Calculated properties

NbAg$_{2}$Au in I4/mmm, no. 139 by DFT-PBEsol -> elastic constant C13 161.1 GPa, elastic constant C33 176.1 GPa, elastic constant C44 102.6 GPa, Poisson's ratio (Hill average) 0.374, longitudinal speed of sound in a polycrystal 4.276 km/s, transverse speed of sound in a polycrystal 1.917 km/s
SrPdCuZn in R3m, no. 160 by DFT-HSE06 -> formation energy -0.45 eV per atom
LaTiRh$_{2}$Zn in I$\bar{4}$m2, no. 119, with the lattice vectors of LaTiPt$_{2}$Zn by DFT-r2SCAN -> density of states within about 0.2 eV of the Fermi level 0.665 states/eV per atom
BaCu$_{2}$GeSe$_{4}$ in I222, no. 23, -1.5% equibiaxial strain in (001) by PET-MAD-S 1.6+D3(BJ) (machine-learned potential) (remark: without LO-TO splitting) -> highest zone-center phonon frequency 279 cm⁻¹
HfSi2C3 in P3m1 by MACE-MPA-0 (machine-learned potential) -> formation energy 0.00 eV per atom
Pt4S2Se5Te in P3m1 by rVV10 -> bulk modulus 53 GPa
La$_{4}$AsPBr$_{4}$ in C2/m, no. 12 by rVV10 -> lowest optical phonon at the zone centre (negative if imaginary) 63.76 cm⁻¹
Ag2ZnSiO4 in I-4 by SevenNet-l3i5 (machine-learned potential) -> shear modulus (Hill average) 10.56 GPa, Young's modulus (Hill average) 30.61 GPa, elastic constant C11 119.8 GPa, elastic constant C12 104.2 GPa, elastic constant C13 88.54 GPa, elastic constant C33 109.7 GPa
Al$_{4}$Ga in I4/m, no. 87, with the lattice vectors of Al$_{4}$Si by DFT-HSE06 -> density of states within about 0.2 eV of the Fermi level 0.316 states/eV per atom
Nb5Pb in Cmmm by MACE-MPA-0 (machine-learned potential) -> shear modulus (Hill average) 48.87 GPa, Young's modulus (Hill average) 134.0 GPa, Poisson's ratio (Hill average) 0.371, longitudinal speed of sound in a polycrystal 4.944 km/s, transverse speed of sound in a polycrystal 2.238 km/s, elastic Debye temperature 281.3 K
LaScAl$_{2}$ in Fm$\bar{3}$m, no. 225 by PET-OMAD-S (machine-learned potential) -> bulk modulus 62 GPa
iridium platinum nickel silicide IrPtNiSi₃ in R3m, at the lattice parameters of CoPtNiSi₃ by DFT-PBEsol (remark: without LO-TO splitting) -> highest zone-center phonon frequency 442 cm⁻¹
RbAgO$_{2}$ in Pmmm, no. 47, with the lattice vectors of KAgO$_{2}$ by r²SCAN0 -> calculated smallest direct gap 3.954 eV
HfTa$_{3}$C$_{2}$As$_{2}$ in P3m1, no. 156 by DFT-HSE06 -> density of states within about 0.2 eV of the Fermi level 0.187 states/eV per atom
In$_{5}$As$_{2}$Sb$_{3}$ in I$\bar{4}$m2, no. 119 by DFT-PBEsol (remark: without LO-TO splitting) -> highest zone-center phonon frequency 201 cm⁻¹
wurtzite boron arsenide in P6$_{3}$mc, no. 186, at a pressure of 16 GPa by GFN1-xTB (tight binding) -> calculated band gap 1.62 eV [measured: BAs (zincblende, F-43m) at ambient pressure: band gap = 1.83 eV (single crystal, UV-Vis transmission)]
Ti$_{2}$SnPtSe$_{8}$ in P2/m, no. 10 by rVV10 -> density of states within about 0.4 eV of the Fermi level 0.413 states/eV per atom, shear modulus (Hill average) 17.24 GPa, Young's modulus (Hill average) 45.16 GPa, highest zone-centre vibration of the computed cell 263.5 cm⁻¹, Poisson's ratio (Hill average) 0.310
Cd$_{3}$Zn$_{2}$Te$_{5}$ in I$\bar{4}$m2, no. 119 by DFT (LDA) -> hole mass (harmonic mean over directions) 0.124 m_e
CoAl (cobalt aluminide) in Pmmn, no. 59 by DFT-HSE06 (remark: doubtful: it relaxed to a cell whose proportions differ from the given one's by over 8%) -> net magnetic moment 0.90 μB per atom
Sc$_{2}$Ni$_{2}$Ge in Immm, no. 71 by DFT-PBEsol -> elastic Debye temperature 366.8 K
In3Ga3Sb2As2P2 in Cm by PET-MAD-S 1.6 (machine-learned potential) -> formation energy -0.30 eV per atom
Ga$_{2}$Al$_{2}$N$_{3}$As in Cmm2, no. 35 by DFT-r2SCAN (remark: doubtful: the gap is so narrow that the bands may be crossed or inverted) -> calculated smallest direct gap 0.098 eV
Sc$_{3}$GaN$_{4}$ in I4/mmm, no. 139 by DFT-PBEsol -> calculated smallest direct gap 0.464 eV
Pb$_{2}$GeO$_{4}$ (lead orthogermanate) in P1, no. 1 by r²SCAN+rVV10 -> mean electron effective mass 0.77 electron masses
KLi$_{2}$P in Pmmn, no. 59 by DFT-HSE06 -> calculated band gap 1.71 eV
Sr2Cu3AgTe4 in C222 by DFT-HSE06 -> volume 25.6 Å³ per atom
In$_{4}$S$_{2}$Te$_{3}$Se in P1, no. 1, -1% equibiaxial strain in (010) by DFT-PBEsol (remark: without LO-TO splitting) -> highest zone-center phonon frequency 324 cm⁻¹
Ca5OSe4 in I-4m2 by MACE-MPA-0+D3(BJ) (machine-learned potential) -> elastic constant C44 1.82 GPa, Poisson's ratio (Hill average) 0.419
MgAgCl$_{3}$ in R$\bar{3}$, no. 148, +3% equibiaxial strain in (0001) by DFT-PBEsol -> lowest optical phonon at the zone centre (negative if imaginary) 24.14 cm⁻¹, mean electronic relative permittivity 3.511, long-wavelength refractive index (mean over directions) 1.874, birefringence (extraordinary less ordinary index) -0.103
YAu3Ge in P4mm by DFT-HSE06 (remark: without LO-TO splitting) -> highest zone-center phonon frequency 260 cm⁻¹
Cd$_{2}$Zn$_{2}$SeTe$_{3}$ in R3m, no. 160 by DFT-PBEsol -> lowest optical phonon at the zone centre (negative if imaginary) 27.68 cm⁻¹, mean lattice thermal conductivity at 300 K 5.092 W/(m K), lattice thermal conductivity across the c axis at 300 K 5.460 W/(m K), mean lattice thermal conductivity at 300 K with a single isotope of each element 5.204 W/(m K)
BiSO in I4/mmm, no. 139 by DFT-r2SCAN -> formation energy -0.88 eV per atom